According to HSE06 hybrid DFT, a (010) film of TiRh2 (about 12 Å thick, with Mn for the outermost Ti) has a work function of 4.81 eV.

At the r2SCAN meta-GGA level, Sn_Sb in orthorhombic Y3SbO7 (Cmcm) (1 in 4) (remark: doubtful) shows a substitution energy E_sub of 1.63 eV.

At the PET-OMat-S (machine-learned potential) level, orthorhombic Mg2MnGaN4 (Pmn21) shows an average volume per atom of 12.0 Å^3/atom.

At the r2SCAN meta-GGA level, monoclinic YScTa2Ir4Sb3P (Pm) shows a directional harmonic mean hole mass ⟨1/mh*⟩⁻¹ of 0.856 m_0 and an alloy formation enthalpy from the Pm parent compounds YScTa2Ir4Sb4 and YScTa2Ir4P4 of 29.80 meV per atom.

At the HISS level, the (110) surface plane of tetragonal Hf4MnRh3 (P4/mmm) (11.4 Å film) (remark: doubtful: it includes the strain energy of another functional's geometry) shows a surface energy γ of 1.90 J m⁻².

At the HSE06 hybrid DFT level, the (11-20) surface plane of rhombohedral CaCuZnAl (R3m) (8.5 Å film) (remark: doubtful: it includes the strain energy of another functional's geometry) shows a surface energy γ of 1.05 J m⁻².

At the r²SCAN+SOC level, Cl_S (next to 2 Nb and 1 W) in a sheet of NbWS2Te2 (1 in 12) (remark: doubtful: the cells may differ in a second way, such as a distortion that only some of them made, so their differences needn't come from the stated change) shows an electronic DOS in a window of about ±0.4 eV centered on the Fermi energy of 0.458 states/eV per atom.

At the r2SCAN meta-GGA level, Zr2Te (C2/m) shows a cell parameter a of 15.45 Å, a b lattice parameter of 3.849 Å, a c lattice constant of 10.18 Å, a density of 6.802 g cm⁻³, a mean nearest-neighbor separation of 2.961 Å and a lattice angle β of the conventional cell of 90.00 deg.

At the HISS level, the (010) surface plane of orthorhombic SnZrS3 (Pnma) (3.7 Å film) shows a calculated band gap of 3.14 eV. Measurements on bulk SnZrS3 (Pnma) find a band gap of 1.16 eV (powder, optical measurement).

At the HSE06 hybrid DFT level, Sn_Si in Mn5Si3-type Y5Si3 (1 in 12) shows a substitution energy E_sub of 0.00 eV.

At the r2SCAN meta-GGA level, Ag3Zn4Al2 (C2/m) (remark: doubtful: the k-mesh, or the interpolation on it, may be too coarse) shows a cell parameter a of 12.10 Å, a b lattice parameter of 3.946 Å and a c lattice constant of 6.179 Å.

At the r2SCAN meta-GGA level, the (110) surface plane of monoclinic Co3In2O8 (C2/m) (4.9 Å film) shows a net magnetic moment μ of 0.38 μB per atom.

According to r²SCAN+rVV10, the (100) surface plane of tetragonal Ni7Ge2Si (I4/mmm) (7.2 Å film) (remark: doubtful: it includes the strain energy of another functional's geometry) has a surface energy γ of 1.86 J m⁻².

At the MS-PBEl level, a neutral Pt vacancy in RhPtAl2 (Cmmm) (32-atom cell, from the pure elements) (remark: doubtful: it includes the strain energy of another functional's geometry) shows a formation enthalpy of 2.02 eV.

According to PBEsol+SOC, the (11-20) surface plane of rhombohedral BaMoF6 (R-3m) (3.7 Å film) (remark: doubtful: it includes the strain energy of another functional's geometry) has a surface energy γ of 0.20 J m⁻².

At the DFT (PBEsol) level, Ti2CdAu (P21/m) shows an electronic DOS in a window of about ±0.4 eV centered on the Fermi energy of 0.753 states/eV per atom.